Calculated properties

Calculations on Mg3ZrCu4 in Im-3m with HSE06 yield a calculated bandgap energy of 0.00 eV. Measurements on SiC (2H, P63mc) find a band gap of 3.3 eV (indirect). Calculations on SiC (silicon carbide) in P-6m2 with HSE06 yield a calculated bandgap energy of 2.62 eV. Calculations on ScInAlN3 in P3m1 (external pressure of 4 GPa) with DD-PBE0 yield a calculated bandgap energy of 2.58 eV. Calculations on ordered Ga0.5Al0.5As in C2/m with HISS yield a calculated bandgap energy of 1.01 eV. In experiments on unstrained BaSi2 (phase not stated), the band gap is 1.3 eV (approximate value). With HISS, we obtain for SrSi2-type barium disilicide (+2% equibiaxial strain in (111)) a calculated bandgap energy of 0.51 eV. Calculations on Rb2PdF5 in P4/mmm with rev-vdW-DF2 yield a calculated bandgap energy of 0.00 eV. With HSE06, we obtain for Cu2HgSnSSe3 in Cm a calculated bandgap energy of 0.50 eV. With HISS, we obtain for HfTiIn in P4/nmm a calculated bandgap energy of 0.00 eV. Calculations on ordered Hf0.5Zr0.5N in R-3m with HSE06 yield a calculated bandgap energy of 0.00 eV. With HSE06, we obtain for GaAlPSb in Pmc21 a calculated bandgap energy of 0.93 eV. With M06-2X, we obtain for CO2 (carbon dioxide) in Pnma a calculated bandgap energy of 11.03 eV. Calculations on Tl2ZrF6 in P-3m1 with TPSSh yield a calculated bandgap energy of 5.74 eV. Calculations on B2NP in R3m (+4.5% biaxial strain in (10-10), no Poisson relaxation) with QSGW yield a calculated bandgap energy of 1.14 eV. As measured, ZrO2 (P21/c) at ambient pressure has a band gap of 5.5 eV. With revTPSS, we obtain for baddeleyite (zirconia) (external pressure of 5 GPa) a calculated bandgap energy of 3.92 eV. Calculations on Na2ZnGeS3Te in Cm with optPBE-vdW yield a calculated bandgap energy of 0.65 eV. With HSE06, we obtain for LiPbCl3 in Pm a calculated bandgap energy of 4.61 eV.